HSE06@PBE predicts that a sheet of Sn3SiS8 (space group C2/m) (1 layer) has a calculated energy band gap of 2.0 eV.
GGA-PBE gives rock salt YSe (space group Fm-3m, No. 225) a N(E) within ~0.4 eV of EF of 0.523 states/eV per atom.
GGA-PBEsol gives Pt substituting for Ni (next to 3 In and 6 Th) in ThNiIn (space group P-62m) (16.7% Pt) a N(E) within ~0.4 eV of EF of 0.610 states/eV per atom.
GGA-PBE gives the (010) surface plane of orthorhombic W2Co2BP (space group Pmn21, No. 31) (5.8-Å-thick slab) a calculated energy band gap of 0.0 eV.
MACE-MPA-0 (machine-learned potential) predicts that the (11-20) surface plane of trigonal TiSiC2 (space group P3m1, No. 156) (8.0-Å-thick slab) has a surface energy per unit area of 1.8 J m-2.
r²SCAN gives the (11-20) surface plane of rhombohedral In2Al3P4As (space group R3m, No. 160) (4.0-Å-thick slab) an E_vac − E_VBM of 6.0 eV.
GGA-PBE gives a neutral bismuth-on-zirconium antisite in half-Heusler ZrCoBi (periodic cell with 48 atoms) a mean outward displacement of first-shell atoms from the defect site of 0.040 Å and a maximum atomic displacement in the host lattice of 0.065 Å.
r²SCAN predicts that the neutral silicon self-interstitial in orthorhombic ordered Ge0.5Si0.5O2 (space group C2221, No. 20) (24-site supercell, all Δμ = 0 relative to the elemental phases) has a formation energy E_f of 3.1 eV.
LDA predicts that the (110) surface plane of tetragonal ordered Zr0.5Ti0.5N (space group P4/mmm, No. 123) (8.8-Å-thick slab) has a work function φ of 2.6 eV.
PET-MAD-S 1.6 (machine-learned potential) gives the (010) surface plane of orthorhombic NbSn2 intermetallic (space group Fddd, No. 70) (9.9-Å-thick slab) a surface energy per unit area of 1.2 J m-2.
HSE06@PBE gives a neutral fluorine interstitial in tetragonal barium zirconium tin oxide Ba2ZrSnO6 (space group P4/mmm, No. 123) (periodic cell with 30 atoms) a calculated largest energy gap near the Fermi level of 3.097 eV, a calculated HOMO-LUMO energy gap ΔEHL of 3.097 eV, a net magnetic moment of the simulation cell (spin only) of 1 μB and a maximum site-projected spin moment of 0.326 μB. When undoped BaZr0.5Sn0.5O3 (alloy, Pm-3m) is measured, the band gap is 4.2 eV (UV-vis diffuse reflectance at room temperature).
GGA-PBE gives the (111) surface of antifluorite Mg2Ge (space group Fm-3m) (11.1 Å film) a surface energy per unit area of 0.6 J m-2.
PBEsol+D3(BJ) predicts that an isolated sheet of gamma-InSe (space group R3m, No. 160) (thickness of 2 layers) has an E_vac − E_VBM of 5.5 eV.
SevenNet-0+D3(BJ) (machine-learned potential) predicts that monoclinic hafnium tin sulfide Hf2SnS6 (space group C2/m, No. 12) has an isotropic shear modulus μ (Hill approximation) of 22.34 GPa, an E_Hill of 56.77 GPa and a Poisson's ratio (Voigt–Reuss–Hill average) of 0.271.
MACE-MPA-0 (machine-learned potential) predicts that hexagonal CdAg intermetallic (space group P-6m2, No. 187) has a formation enthalpy of -0.1 eV atom⁻¹. In the lab, CdAg (Pm-3m) shows a formation enthalpy of -10.9 kJ/mol (298 K).
PW91 gives the (001) surface plane of rock salt ScN (space group Fm-3m, No. 225) (17.9-Å-thick slab) (remark: doubtful: it includes the strain energy of another functional's geometry) a surface energy per unit area of 1.2 J m-2.
MACE-MPA-0 (machine-learned potential) predicts that the (100) surface plane of tetragonal ZrO2 (3.6-Å-thick slab) has a surface energy per unit area of 0.8 J m-2. Experiment gives ZrO2 (tetragonal, P42/nmc) a mean surface energy of 0.9 J/m² (nanostructure, surface enthalpy, nanocrystalline samples, area from XRD crystallite size, oxide melt solution calorimetry).
GGA-PBE predicts that triclinic yttrium indium gallium nitride Y2InGa9N12 (space group P1, No. 1) has a theoretical density of 5.742 g/cm³, an average nearest-neighbor distance of 1.986 Å, an a-axis length of 6.326 Å, a unit-cell parameter b of 6.727 Å, a cell length c of 8.570 Å and a mean separation ⟨d⟩ between indium and its 4 closest neighbors of 2.146 Å.
r²SCAN gives the (110) surface plane of zinc blende Si0.5Ge0.5 (11.8 Å thick hydrogen-passivated film) an E_vac − E_VBM of 4.6 eV.
GGA-PBEsol predicts that the (11-20) surface plane of trigonal BiSbTe (space group P3m1, No. 156) (8.8-Å-thick slab) has a work function φ of 4.1 eV.
PW91 gives triclinic aluminum indium gallium nitride Al3In2GaN6 (space group P1, No. 1) (remark: doubtful: it includes the strain energy of another functional's geometry) an enthalpy of mixing ΔH_mix from the Cm end members AlGaN2 and AlInN2 of -6.107 meV/atom.
GGA-PBE gives MoP2 (space group C2/m) an a-axis length of 8.509 Å, a unit-cell parameter b of 3.164 Å, a cell length c of 7.510 Å, a theoretical density of 5.943 g/cm³, an average nearest-neighbor distance of 2.399 Å and a ∠(a, c) of the conventional cell of 119.2 degrees. In experiments on MoP2 (C2/m), c = 7.472 Å (X-ray diffraction, on the paper's own axes).
GGA-PBEsol predicts that rhombohedral ordered In0.5Ga0.5S (space group R3m, No. 160) (remark: doubtful: it includes the strain energy of another functional's geometry) has a formation enthalpy of -0.6 eV atom⁻¹.
GGA-PBE predicts that substitutional bromine on the selenium site in a sheet of vanadium selenide VSe2 (with 7.14% bromine) has a N(E) within ~0.4 eV of EF of 0.559 states/eV per atom, a spin polarisation of the electronic states near the Fermi level of 2.59 % and a net magnetic moment of the simulation cell (spin only) of 3.591 μB.
LDA predicts that a neutral silicon-site vacancy (site 8 of 8) in trigonal GeSi2 (space group P3m1, No. 156) (periodic cell with 48 atoms) has a mean outward displacement of first-shell atoms from the defect site of -0.366 Å and a maximum atomic displacement in the host lattice of 0.707 Å.
GGA-PBEsol gives Cd6Te2S3Se (space group Cm) a formation enthalpy of -0.5 eV atom⁻¹.
LDA predicts that an isolated sheet of 3R-NbS2 (space group R3m, No. 160) (thickness of 3 layers) has a N(E) within ~0.2 eV of EF of 0.841 states/eV per atom.
GGA-PBEsol predicts that RuIr (space group P-6m2) has a cell volume per atom of 14 Å³/atom.
GGA-PBEsol predicts that Rb2In2Br3F3 (space group R3m) has a calculated energy band gap of 2.4 eV.
MACE-MPA-0 (machine-learned potential) predicts that a neutral N interstitial in AlN (space group F-43m) (54-atom cell, Al-rich) has a formation energy E_f of 7.2 eV.
GGA-PBE gives the (110) surface plane of cubic cadmium oxide CdO (space group F-43m, No. 216) (7.3-Å-thick slab) a surface energy per unit area of 0.7 J m-2. Measurements on CdO (Fm-3m) find a mean surface energy of 0.5 J/m² (rough surface enthalpy from heat of dissolution of powder, heat of solution calorimetry).
HSE06@PBE gives the (001) surface plane of monoclinic Al4GeO8 (space group C2/m, No. 12) (7.6-Å-thick slab) an EA of 4.2 eV.